Simulation summary

δ-AuSn in P63/mmc was studied in SevenNet-l3i5 (machine-learned potential) (remark: without LO-TO splitting), where its maximum zone-center phonon frequency (no LO-TO splitting) equals 109 cm-1. nickeline (NiAs) in #194 (P = 2 GPa) was studied in PET-OMAD-S (machine-learned potential), where its polycrystalline shear modulus in the Voigt-Reuss-Hill approximation equals 44.20 GPa, its isotropic Young's modulus in the Voigt–Reuss–Hill (VRH) scheme equals 120.8 GPa, its single-crystal elastic constant C11 equals 198.8 GPa, its single-crystal elastic constant C12 equals 135.6 GPa, its single-crystal elastic constant C13 equals 116.7 GPa and its single-crystal elastic constant C33 equals 222.1 GPa. Experimentally, Cs2HfI6 (Fm-3m) has a volume of 43.46 Å³/atom (diffraction). Within PBEsol, vacancy-ordered double perovskite Cs2HfI6 is found to have a V/N of 42.5 Å³ per atom. In experiments on unstrained CdTe (F-43m), the volume is 34.01 Å³/atom (diffraction). zinc-blende CdTe (ε_biax = +1.5% in the (001) plane) was studied in PBEsol, where its V/N equals 34.2 Å³ per atom.